{"compound": "half-Heusler NiSbTi", "method": "GGA-PBE", "elastic constant C44 [GPa]": 57.64, "VRH Poisson's ratio": 0.301, "longitudinal sound speed in the polycrystalline material [km/s]": 5.298, "shear sound speed (polycrystalline) [km/s]": 2.826, "elastic-constant Debye temperature TD [K]": 361.6}
{"compound": "CuSnO2", "space_group": "I4mm", "method": "MACE-MPA-0 (machine-learned potential)", "elastic constant C44 [GPa]": 24.27}
{"compound": "AlAsGaSb", "space_group": "R3m", "method": "MACE-MPA-0 (machine-learned potential)", "elastic constant C44 [GPa]": 24.04, "VRH Poisson's ratio": 0.288, "theoretical Vickers hardness (Hv, empirical model) [GPa]": 4.223, "longitudinal sound speed in the polycrystalline material [km/s]": 4.507, "shear sound speed (polycrystalline) [km/s]": 2.461, "elastic-constant Debye temperature TD [K]": 274.5}
{"compound": "CHfNTi", "space_group": "I-4m2", "experiment": "CHfNTi (alloy, Fm-3m): Poisson's ratio = 0.21 (sound velocity)", "method": "SevenNet-0 (machine-learned potential)", "elastic constant C44 [GPa]": 105.4, "VRH Poisson's ratio": 0.275, "longitudinal sound speed in the polycrystalline material [km/s]": 6.953, "shear sound speed (polycrystalline) [km/s]": 3.871, "elastic-constant Debye temperature TD [K]": 574.9}
{"compound": "Al2Pt", "space_group": "Fm-3m", "system": "lattice parameters set to PtIn2 values", "method": "GGA-PBE", "elastic constant C44 [GPa]": 30.17, "longitudinal sound speed in the polycrystalline material [km/s]": 3.231, "shear sound speed (polycrystalline) [km/s]": 2.081, "elastic-constant Debye temperature TD [K]": 241.1}
{"compound": "rock-salt NTi", "space_group": "Fm-3m", "experiment": "C44 = 163 GPa (cubic), Poisson's ratio = 0.19 (polycrystal, 298 K), longitudinal speed of sound = 9.4 km/s (Brillouin scattering), transverse speed of sound = 5.72 km/s (Brillouin scattering), Debye temperature = 636 K (B1, calorimetric, computed per mole of metal atoms, not per mole of all atoms, low-temperature specific heat)", "method": "GGA-PBE", "elastic constant C44 [GPa]": 166.9, "VRH Poisson's ratio": 0.225, "longitudinal sound speed in the polycrystalline material [km/s]": 9.938, "shear sound speed (polycrystalline) [km/s]": 5.923, "elastic-constant Debye temperature TD [K]": 918.9}
{"compound": "YbMn2SbBi", "space_group": "P3m1", "method": "MACE-MPA-0 (machine-learned potential)", "elastic constant C44 [GPa]": 19.88}
{"compound": "Co3FeNi3Pd", "space_group": "P4mm", "method": "MACE-MPA-0 (machine-learned potential)", "elastic constant C44 [GPa]": 122.9, "VRH Poisson's ratio": 0.292, "longitudinal sound speed in the polycrystalline material [km/s]": 5.827, "shear sound speed (polycrystalline) [km/s]": 3.160, "elastic-constant Debye temperature TD [K]": 461.9}